First-principles data

crystal	space group	system	method	cell volume per atom [Å^3/atom]	measured
InAl$_{3}$AsSb$_{3}$	Cm, no. 8	(001) biaxial strain, ε = +3%	r²SCAN	30.0	-
GeSi$_{3}$O$_{8}$	P2/m, no. 10	-	LDA	8.1	-
Ba$_{3}$In$_{2}$Zn	P4/mmm, no. 123	-	HISS+SOC	37.8	-
NiSi	P4/nmm, no. 129	-	PET-OMat-S (machine-learned potential)	11.6	NiSi (Pnma): volume 12.15 Å³/atom (diffraction)
stannite CuMn$_{2}$InSe$_{4}$	-	-	r²SCAN+rVV10	24.3	-
K$_{3}$TaSe$_{3}$S	Cm, no. 8	-	HSE06	33.4	-
Nb$_{2}$WTiC$_{4}$	P3m1, no. 156	-	r²SCAN	11.1	-
NiCd$_{3}$O$_{4}$	Pmmm, no. 47	-	HSE06	12.1	-
Be$_{4}$Se$_{3}$O	Amm2, no. 38	-	r²SCAN-L	14.9	-
In$_{4}$Si$_{3}$GeO$_{14}$	R$\bar{3}$m, no. 166	-	MACE-MPA-0 (machine-learned potential)	10.1	-
AuCuSb	F$\bar{4}$3m, no. 216	-	HSE06	20.6	-
KPd2P2	I4/mmm	-	r²SCAN	21.5	-